Ba2HgCdO4 (P4/mmm)
functional: DFT (PBEsol)
volume: 20.5 Å³ per atom

Sn3GeSSe7, sheet
functional: HSE06+D3(BJ)
remark: doubtful
electron affinity: 5.25 eV

rhombohedral TaCuAl10 (No. 148)
functional: PET-OMat-S (machine-learned potential)
remark: without LO-TO splitting
top optical phonon: 357 cm⁻¹

NaCl-type CsI, +1% (111) biaxial strain
functional: HSE06@PBE
theoretical band gap: 4.91 eV
experiment: CsI (B2 (CsCl type), Pm-3m): band gap 6.4 eV (at zero pressure)

monoclinic K2Na6Ni5O10 (No. 8)
functional: r2SCAN meta-GGA
net moment: 0.09 μB per atom

monoclinic CsBaSb4 (No. 6)
functional: PET-OMat-S (machine-learned potential)
volume: 41.4 Å³ per atom

orthorhombic ordered Cs0.75Rb0.25F (No. 65)
functional: DFT (PBE)
shear modulus (Hill average): 10.22 GPa
Young's modulus (Hill average): 26.47 GPa

monoclinic MnFePt2Ni4 (No. 12)
functional: DFT (PBEsol)
density of states within about 0.2 eV of the Fermi level: 0.735 states/eV per atom
spin polarisation near the Fermi level: -38.85 %
largest spin moment on one atom: 3.397 μB

W2Mo2SSe7 (P3m1), -1.5% biaxial strain in the (0001) plane, other dimensions held
functional: GLLB-SC
theoretical smallest direct gap: 1.702 eV

orthorhombic Ti2ZnSn (No. 47)
functional: DFT (PBEsol)
bulk modulus: 118 GPa

tetragonal TiVHg (No. 107), in the ScVHg lattice
functional: DFT (PBE)
remark: doubtful: the cells may be in different spin or electronic states, so their differences needn't come from the stated change
density of states within about 0.2 eV of the Fermi level: 1.370 states/eV per atom
mean Fermi velocity: 1.943 10⁵ m/s

In3GaSe4 (Pm)
functional: PBE+D3(BJ)
lattice constant a: 6.883 Å
lattice constant b: 3.964 Å
lattice constant c: 16.47 Å
density: 5.397 g/cm³
mean distance to the nearest neighbour: 2.589 Å
β of the conventional cell: 90.10 °

tetragonal Bi2TiAlO6 (No. 123)
functional: MACE-MPA-0 (machine-learned potential)
lowest optical phonon at the zone centre (negative if imaginary): -160.5 cm⁻¹

rhombohedral SrAl2PbO6 (No. 155)
functional: MACE-MPA-0 (machine-learned potential)
lowest optical phonon at the zone centre (negative if imaginary): -141.0 cm⁻¹

hexagonal SbB2As3 (No. 187)
functional: optB88-vdW
energy of formation: 0.40 eV per atom

zinc blende AlAs (No. 216)
functional: HSE06@PBE
theoretical band gap: 2.09 eV
experiment: band gap 2.16 eV